Calculated properties

In experiments on HgTe (F-43m), the volume is 33.70 Å³/atom (diffraction). At the MACE-MPA-0 (machine-learned potential) level, HgTe [#221] shows a volume of 27.9 Å³ per atom. According to SevenNet-l3i5+D3(BJ) (machine-learned potential), GaCu2ScO4 [#164] has a volume of 11.9 Å³ per atom. According to PET-OMat-S (machine-learned potential), NiPtCoFe [#47] (-1.6% [001] uniaxial strain) has a volume of 12.3 Å³ per atom. At the PBE+U level, Nb2MnPb3O9 [#8] shows a volume of 14.8 Å³ per atom.